Calculated properties

Task: estimate the G₀W₀@r²SCAN (with r²SCAN's spin-orbit coupling added) result for SrLa₂Al₂O₇ (Cmmm, orthorhombic).
Answer: calculated spin-orbit-corrected G0W0 minimum direct gap 5.54 eV and smallest vertical gap minus band gap by single-shot GW including spin-orbit effects 0.00 eV

Q: What does DFT-r2SCAN give for MgSi₇P₁₀ (P1, triclinic)?
A: The E_f is -0.19 eV/atom.

Q: What does DFT-PBEsol give for PbZrO₄ (I4₁/a, tetragonal)?
A: The shear modulus G is 41 GPa and the Young modulus is 113 GPa.

Q: What does DFT-r2SCAN give for L10 CoNi?
A: The maximum on-site magnetic moment is 2.00 μB, the volume magnetization μ0M is 1.41 T, the magnitude of the spin polarisation P at the Fermi energy is 57 % and the min(E_non-FM) − EFM is 121 meV per magnetic atom.
In the lab, CoNi (alloy, Fm-3m) shows a saturation moment per atom of 1.235 μB (magnetic induction). In the lab, CoNi (Fm-3m) shows an ordered moment of 1.8 μB (for Co, neutron diffraction).

Q: What does DFT-HSE06 give for Ba3PbCl8 (Pm)?
A: The calculated Eg is 4.97 eV.

Task: estimate the DFT-r2SCAN result for Li₆ZnCl₈ (Fm3̄m, cubic).
Answer: E_f -1.93 eV/atom

Q: What does DFT-HSE06 give for Cu₂Ga₂Te₃S (C2, monoclinic)?
A: The calculated smallest valence-to-conduction band separation at the same k-point is 1.42 eV and the calculated SOC-corrected band gap is 1.26 eV.

Task: estimate the the RPA on formation and cohesion (on r²SCAN's orbitals) result for CdSb₂ (I4₁22, tetragonal).
Answer: RPA cohesive energy 2.19 eV/atom and ΔEf^RPA -0.027 eV/atom

Q: What does DFT-r2SCAN give for a (301) slab of Mo₃B₂ (P4/mbm, tetragonal)?
A: The work function Φ is 4.50 eV.

Task: estimate the DFT-r2SCAN result for tau-boride Co₂₀Al₃B₆.
Answer: shear modulus G 109 GPa and Young modulus 280 GPa

Task: estimate the r²SCAN+U result for LiVF₅ (C2/c, monoclinic) (remark: the magnetic order is undecided).
Answer: magnetic moment per atom 0.14 μB per atom

Q: What does a learned potential, Reuss's bound at 300 K, on a structure that the potential relaxed and DFT didn't give for TlY(BO₃)₂ (R3̄, rhombohedral)?
A: The Reuss bulk modulus at room temperature from a machine-learning interatomic potential is 148.3 GPa.

Q: What does derived from the RPA on the volume (on r²SCAN's orbitals) give for trizinc divanadate (Cmce, orthorhombic)?
A: The mass density ρ within the random phase approximation (RPA) is 4.835 g/cm³.
Experimentally, Zn3V2O8 (Cmce) has a density of 5000 kg/m³.

Task: estimate the DFT-r2SCAN result for Sc6Co2Sn (Immm).
Answer: mean atomic volume 20.2 A^3/atom

Task: estimate the DFT-r2SCAN result for TaMnCo₄ (F4̄3m, cubic).
Answer: E_f -0.15 eV/atom

Q: What does DFT-r2SCAN give for a (113) slab of Ba₄Ta₄O₁₁ (P4/mmm, tetragonal)?
A: The surface formation energy is 1.31 J m-2.